DFT results

At the MACE-MPA-0 (machine-learned potential) level, KNaMg₂As₂ (#99) (remark: without LO-TO splitting) shows a top zone-centre optical mode of 275 cm⁻¹.

According to PET-OMAD-S (machine-learned potential), HfNb₄ (#166) (remark: without LO-TO splitting) has a top zone-centre optical mode of 162 cm⁻¹.

According to PBEsol, YIn₂ScO₆ (#1) (lattice parameters set to La₂YScO₆ values) (remark: without LO-TO splitting) has a top zone-centre optical mode of 517 cm⁻¹.

At the HSE06+D3(BJ) level, Cu2Bi2O2SSe (P4mm) (remark: without LO-TO splitting) shows a top zone-centre optical mode of 460 cm⁻¹.

At the r²SCAN level, In₃Ga₂P₃As₂ (#44) (+2% equibiaxial strain in (001), other strain components zero) (remark: without LO-TO splitting) shows a top zone-centre optical mode of 329 cm⁻¹.

According to PBEsol, Zr₃RuZn₂ (#123) (remark: without LO-TO splitting) has a top zone-centre optical mode of 226 cm⁻¹.

As measured, unstrained ZrO2 (tetragonal, P42/nmc) has a highest zone-centre phonon of 648 cm⁻¹ (powder, Raman spectroscopy). At the r²SCAN level, ZrO₂ (#137) (+1% [100] uniaxial strain) (remark: without LO-TO splitting) shows a top zone-centre optical mode of 647 cm⁻¹.

According to PBEsol, Rb3TeF (Pm-3m) (+3% biaxial strain in the (001) plane, other dimensions held) (remark: without LO-TO splitting) has a top zone-centre optical mode of 188 cm⁻¹.

At the HISS level, NiAlAs (#216) (remark: without LO-TO splitting) shows a top zone-centre optical mode of 280 cm⁻¹.

At the PET-MAD-S 1.6 (machine-learned potential) level, Ba₄GeP (#123) (remark: without LO-TO splitting) shows a top zone-centre optical mode of 178 cm⁻¹.

At the PET-OMAD-S (machine-learned potential) level, InGa₃PSb₃ (#156) (lattice parameters set to InGa₃PAs₃ values) (remark: without LO-TO splitting) shows a top zone-centre optical mode of 370 cm⁻¹.

According to PET-OMAD-S (machine-learned potential), AlSiP (#160) (remark: without LO-TO splitting) has a top zone-centre optical mode of 483 cm⁻¹.

At the BEEF-vdW level, SnSeS₄ (#10) (remark: without LO-TO splitting) shows a top zone-centre optical mode of 337 cm⁻¹.

According to PBEsol, BaScSb (#129) (remark: without LO-TO splitting) has a top zone-centre optical mode of 226 cm⁻¹.

At the PBEsol level, SrIr₂Si₂ (#139) (remark: without LO-TO splitting) shows a top zone-centre optical mode of 401 cm⁻¹.

According to r²SCAN, Rb₂SnF₂Cl₄ (#12) (lattice parameters set to Rb₂GeF₂Cl₄ values) (remark: without LO-TO splitting) has a top zone-centre optical mode of 537 cm⁻¹.

At the PBEsol level, HfTaZnGa (I-4m2) (remark: without LO-TO splitting) shows a top zone-centre optical mode of 219 cm⁻¹.

According to rev-vdW-DF2, Pb3SeTe2 (Immm) (on the lattice of Ba3SeTe2) (remark: without LO-TO splitting) has a top zone-centre optical mode of 78 cm⁻¹.

According to MACE-MPA-0 (machine-learned potential), TiNi₂Si (#225) (remark: without LO-TO splitting) has a top zone-centre optical mode of 296 cm⁻¹.

In experiments on unstrained LuVO4 (I41/a), the highest zone-centre phonon is 830 cm⁻¹ (Raman). According to r²SCAN, scheelite LuVO₄ (under biaxial strain of +0.5% in the (110) plane) (remark: without LO-TO splitting) has a top zone-centre optical mode of 842 cm⁻¹.

According to vdW-DF-C09, NiAu₂In (#123) (remark: without LO-TO splitting) has a top zone-centre optical mode of 187 cm⁻¹.

Measurements on BiSbSe2Te (alloy, R-3m) at ambient pressure find a highest zone-centre phonon of 186.6 cm⁻¹ (5 K, Raman). At the rVV10 level, BiSbSe₂Te (#11) (pressure: 3 GPa) (remark: without LO-TO splitting) shows a top zone-centre optical mode of 179 cm⁻¹.

According to LDA+U, PdO₂ (#164) (remark: doubtful: it relaxed to a cell whose proportions differ from the given one's by over 8%; without LO-TO splitting) has a top zone-centre optical mode of 589 cm⁻¹.

According to optB88-vdW, Hf₂SnS₆ (#164) (pressure: 1.5 GPa) (remark: without LO-TO splitting) has a top zone-centre optical mode of 355 cm⁻¹.